| Compound | Symmetry | System | Theory | Computed band gap [eV] | lab value |
|---|---|---|---|---|---|
| Ca2Y2AgAuSe2Te4 | Amm2, no. 38 | - | DD-r²SCANH+SOC | 1.55 | - |
| Zr-Cu-Ga compound ZrCuGa2 | P4/mmm, no. 123 | under an applied pressure of 1.5 GPa | r²SCAN | 0.00 | - |
| Cd6Be2Se5Te3 | P3m1, no. 156 | - | HSE06 | 0.94 | - |
| Nb-Ru-Cu-Al compound NbRuCuAl | F-43m, no. 216 | - | PBEsol | 0.00 | - |
| NaAlSe2S | Cm, no. 8 | - | HSE06 | 1.12 | - |
| SrO2 | Cmcm | - | r²SCAN | 3.00 | - |
| magnesium oxide MgO2 | Cmcm, no. 63 | - | r²SCAN0 | 5.19 | MgO2 (Pa-3): optical gap = 4.41 eV (nanostructure, UV-Vis absorption) |
| In2SbAs | P3m1, no. 156 | - | HSE06 | 0.00 | InAs0.50Sb0.50 (alloy, zinc blende, F-43m): band gap = 0.11 eV (film, 5 K, magneto-infrared transmission) |
| Se2S | C2, no. 5 | (010) biaxial strain, ε = +2.4% | HSE06+D3(BJ) | 1.83 | - |
| Hf2VS2Se3Te | Cm | - | PBEsol+DMFT | 0.00 | - |
| Pt-Ag compound PtAg3 | Pm-3m, no. 221 | +1% [111] uniaxial strain | HSEsol | 0.00 | - |
| Hf2Nb5 | R-3m | - | HSE06 | 0.00 | - |
| cesium sodium fluoride CsNa2F3 | Immm, no. 71 | - | DD-RSH-CAM+SOC | 11.76 | - |
| Si7C | P-4m2 | at 10 GPa | r²SCAN | 0.00 | - |
| Ir-Pt-Al compound IrPtAl2 | Fm-3m, no. 225 | - | HSE06 | 0.00 | - |
| tin cadmium mercury telluride Sn3Cd2HgTe6 | P3m1, no. 156 | - | r²SCAN0 | 1.43 | - |